Simulation summary

HSE12s+SOC gives BaSrZnAs2 (space group Cmc21) (remark: doubtful) a m_e* of 0.16 m_e.
r2SCAN+D4 predicts that LiBO2 (space group I-42d) has an E_form of -2.64 eV atom⁻¹. Measurements on LiBO2 (P21/c) find a formation enthalpy of -1022 kJ/mol, or -2.648 eV per atom (at 298 K).
vdW-DF-cx gives ordered MnCo2In1.5Ga1.5 (space group I4/mmm) a net magnetic moment μ of 0.42 μB/atom.
r2SCAN gives Nb2Ni4Al3Ge3 (space group I4/mmm) a lowest zone-center optical phonon frequency (negative if imaginary) of 85.44 1/cm.
SCAN predicts that HfTaF6 (space group Fm-3m) (remark: doubtful: it includes the strain energy of another functional's geometry) has an E_form of -2.99 eV atom⁻¹.
r2SCAN gives KTaAs2 (space group I-42d) (+0.8% biaxial strain in the (001) plane) a strain-induced change in total energy of 0.445 meV/atom and an average in-plane stress (tensile positive) of 0.266 GPa.
PBEsol predicts that RuIn3 (space group P42/mnm) (+1% biaxial strain in the (110) plane) has a strain-induced change in total energy of 2.406 meV/atom and an average in-plane stress (tensile positive) of 1.722 GPa.
HSE06+D3 predicts that SO2 (space group P1) has a computed band gap of 4.54 eV.
r2SCAN predicts that Ca3In6BiSb2 (space group C2/m) has an E_form of -0.47 eV atom⁻¹.
optB88-vdW predicts that MgPtPdSi (space group Pmmm) (on the lattice of MgPtPdGe) has a computed band gap of 0.00 eV.
r2SCAN+D3(BJ) predicts that Bi3SbP4S4 (space group P1) has a mass density of 5.220 g cm⁻³, an average nearest-neighbor distance of 2.287 Å, a unit-cell parameter a of 6.035 Å, a unit cell dimension b of 7.318 Å, a c of 8.191 Å and a mean interatomic distance between antimony and its 2 nearest neighbouring atoms of 2.523 Å.
r2SCAN gives In3Te2S2 (space group C2/m) an E_form of -0.52 eV atom⁻¹.
vdW-DF2 predicts that Cd2ZnSe3 (space group Cmc2_1) (remark: doubtful: it includes the strain energy of another functional's geometry) has an E_form of -0.59 eV atom⁻¹.
LDA predicts that Cu2SiCl6 (space group R3) has a m_e* of 0.49 m_e.
r2SCAN predicts that ordered LiIn0.5Al0.5SSe (space group C2) has a V/N of 22.9 Å³ per atom.
LDA gives CaInAlCl2F4 (space group C2) a m_e* of 1.40 m_e.